First-principles data

* wurtzstannite copper zinc tin sulfide, +2.4% (010) biaxial strain: HSE06 hybrid DFT lattice constant a 7.835 Å, b 6.546 Å, lattice constant c 6.482 Å, ρ 4.390 g/cc, mean distance to the closest neighbouring atom 2.362 Å, minimum first-shell coordination distance d_min of Cu 2.346 Å; vs experiment: unstrained Cu2ZnSnS4 (tetragonal): density 4.55 g/cm³ (calculated from X-ray cell)
* orthorhombic RuF₂Br₂ [Cmmm]: rVV10 (remark: not the ground state) lattice constant a 7.182 Å, b 7.446 Å, lattice constant c 3.739 Å, ρ 4.964 g/cc, mean distance to the closest neighbouring atom 2.159 Å
* Mn3Fe2Co2 [R3m]: r2SCAN meta-GGA lattice constant a 2.425 Å, lattice constant c 41.78 Å, ρ 9.235 g/cc, mean distance to the closest neighbouring atom 2.399 Å, minimum first-shell coordination distance d_min of Fe 2.378 Å, largest Fe–ligand distance in the first coordination shell 2.480 Å
* rhombohedral GeAs₂Te₄ [R3̄m], +0.5% (0001) biaxial strain: r2SCAN+rVV10 lattice constant a 4.110 Å, lattice constant c 40.08 Å, ρ 6.229 g/cc, mean distance to the closest neighbouring atom 2.881 Å, minimum first-shell coordination distance d_min of Te 2.837 Å, largest Te–ligand distance in the first coordination shell 3.006 Å; vs experiment: unstrained GeAs2Te4 (trigonal, R-3m): a = 4.083, c = 40.38 Å, density 6.26 g/cm³ (X-ray density)
* eta2-AlCu, +2.25% (001) biaxial strain: r2SCAN meta-GGA lattice constant a 12.24 Å, b 4.160 Å, lattice constant c 6.835 Å, ρ 5.329 g/cc, mean distance to the closest neighbouring atom 2.458 Å, minimum first-shell coordination distance d_min of Cu 2.405 Å; vs experiment: unstrained AlCu (η, C2/m): density 5.31 g/cm³
* rhombohedral Zr₃O [R3̄c], under uniaxial strain of +0.75% in the [112̄0] direction: r2SCAN meta-GGA lattice constant a 5.654 Å, lattice constant c 15.56 Å, ρ 6.667 g/cc, mean distance to the closest neighbouring atom 2.268 Å, minimum first-shell coordination distance d_min of O 2.263 Å, largest O–ligand distance in the first coordination shell 2.279 Å; vs experiment: unstrained Zr3O (R-3c): a = 5.63, c = 15.592 Å (diffraction)
* monoclinic tetradecafluoropentacene (C₂₂F₁₄) [C2/m], at 8 gigapascals: HSE06+D3 lattice constant a 8.362 Å, b 7.208 Å, lattice constant c 12.23 Å, ρ 2.483 g/cc, mean distance to the closest neighbouring atom 1.317 Å, minimum first-shell coordination distance d_min of C 1.199 Å; vs experiment: C22F14 (C2/m): a = 8.956, b = 7.671, c = 13.26 Å (X-ray diffraction, on the paper's own axes)
* Bi2InSe4Cl [C2/m]: DFT (PBEsol) lattice constant a 12.78 Å, b 4.041 Å, lattice constant c 8.752 Å, ρ 7.202 g/cc, mean distance to the closest neighbouring atom 2.804 Å, cell angle beta (conventional cell) 115.6 deg